DFT results

Compound & Space group & Case & Method & Remark & Result & experimental value \\
\hline
SnGe & No. 12 & pressurized to 6 GPa & r²SCAN+rVV10 & - & calculated smallest direct gap 0.323 eV & - \\
B-Ta2O5 & - & - & BEEF-vdW & - & formation energy -2.87 eV/atom & Ta2O5 (phase not stated): formation enthalpy -2090 kJ/mol (298 K) \\
Sc3ZnAl3Si2 & P-62m & - & PET-OMat-S (machine-learned potential) & without LO-TO splitting & highest zone-center phonon frequency 338 cm-1 & - \\
BaAl2C2 & P-3m1 & - & GGA-PBEsol & - & density of states within about 0.2 eV of the Fermi level 0.285 states/eV per atom; shear modulus (Hill average) 83.43 GPa; Young's modulus (Hill average) 200.2 GPa; elastic constant C11 219.5 GPa; elastic constant C12 51.72 GPa; elastic constant C13 49.99 GPa & - \\
w-AlN & - & under biaxial strain of -1.5% in the (11-20) plane & GGA-PBEsol & - & energy relative to the unstrained cell 5.872 meV/atom; mean in-plane stress, positive in tension -5.862 GPa & - \\
pyrite-type OsO2 & - & - & GGA-PBEsol & - & phonon-limited resistivity at 300 K 22.0 μΩ cm & OsO2 (P42/mnm): resistivity 16 μΩ cm (single crystal, 295 K) \\
Sc2RuNi & No. 225 & - & GGA-PBEsol & - & volume 15.5 Å³/atom & - \\
InGaAl3N5 & Imm2 & - & GGA-PBEsol & - & lowest optical phonon at the zone centre (negative if imaginary) 105.8 cm⁻¹; mean electronic relative permittivity 5.496; long-wavelength refractive index (mean over directions) 2.344 & - \\
Zr3S2Se4 & No. 146 & uniaxially strained by -1% along [0001] & HSE06+D3 & - & calculated band gap 1.24 eV & - \\
ZnAs & No. 61 & pressurized to 16 GPa & r²SCAN & - & volume 16.6 Å³/atom & ZnAs (Pbca) at ambient pressure: volume 19.46 Å³/atom (100 K, diffraction) \\
InAl5P3Sb3 & P3m1 & - & PET-MAD-S 1.6 (machine-learned potential) & - & formation energy -0.36 eV/atom & - \\
HfZrZn & P63/mmc & on the lattice of HfZrAl & r²SCAN & - & resistivity times mean free path, ρλ (along c) 7.894 10⁻¹⁶ Ω m² & - \\
AuGaO2 & R-3m & at 20 GPa & r²SCAN-L & - & volume 11.1 Å³/atom & - \\
ZrSe2 & No. 11 & - & r²SCAN & - & lowest optical phonon at the zone centre (negative if imaginary) 89.45 cm⁻¹; mean lattice thermal conductivity at 300 K 5.320 W/(m K); mean lattice thermal conductivity at 300 K with a single isotope of each element 5.432 W/(m K) & - \\
TiZrVSe6 & No. 146 & - & r²SCAN+rVV10 & - & net magnetic moment 0.13 μB/atom & - \\
Cu2Te2Se & R-3m & - & r²SCAN & - & lowest optical phonon at the zone centre (negative if imaginary) -43.30 cm⁻¹ & - \\
SrCu2SiSe2Te2 & No. 5 & keeping the BaCu2SiSe2Te2 lattice & HSE & - & lowest optical phonon at the zone centre (negative if imaginary) 44.16 cm⁻¹ & - \\
Ba2AlTaO6 & No. 225 & - & HSE & - & mean electron effective mass 0.84 m_e & - \\
SrMg2Zr3N6 & No. 12 & - & GGA-PBEsol & doubtful & mean electronic relative permittivity 9.563; long-wavelength refractive index (mean over directions) 3.092 & - \\
ReNi2 & No. 63 & - & HISS & - & lowest optical phonon at the zone centre (negative if imaginary) 121.5 cm⁻¹ & - \\
Heusler FeCo2Ge & Fm-3m & +1.2% uniaxial strain along [110] & GGA-PBEsol & - & calculated band gap 0.00 eV & - \\
Ag3AuS2 & No. 155 & - & GGA-PBEsol & - & bulk modulus 56 GPa & - \\
SbAs3O4F4 & P1 & - & SevenNet-0+D3(BJ) (machine-learned potential) & - & lowest optical phonon at the zone centre (negative if imaginary) 34.44 cm⁻¹ & - \\
SrZn5 & No. 191 & - & r²SCAN & doubtful & density of states within about 0.2 eV of the Fermi level 0.326 states/eV per atom & - \\